Benchmark for CaGeO3 (P-1)

Formation energy
- experiment: -1280 kJ/mol, or -2.66 eV/atom (formation enthalpy, 298 K, thermochemical tables)
- calculated, hybrid DFT (HSE06): -2.376 eV/atom
- calculated, DFT (r2SCAN): -2.515 eV/atom

Volume
- experiment: 14.31 Å³/atom (diffraction)
- calculated, DFT (r2SCAN): 13.49 Å³/atom
- calculated, hybrid DFT (HSE06): 13.68 Å³/atom

Longitudinal speed of sound
- experiment: 6.01 km/s (wollastonite)
- calculated, DFT (r2SCAN): 5.55 km/s
- calculated, r2SCAN, from the elastic constants: 5.55 km/s

Density
- experiment: 3.75 g/cm³ (wollastonite type)
- calculated, DFT (r2SCAN): 3.96 g/cm³
- calculated, hybrid DFT (HSE06): 3.9 g/cm³

Bulk modulus
- experiment: 82 GPa (wollastonite)
- calculated, DFT (r2SCAN): 74 GPa

Transverse speed of sound
- experiment: 3.31 km/s (wollastonite)
- calculated, r2SCAN, from the elastic constants: 3.01 km/s
- calculated, DFT (r2SCAN): 3.01 km/s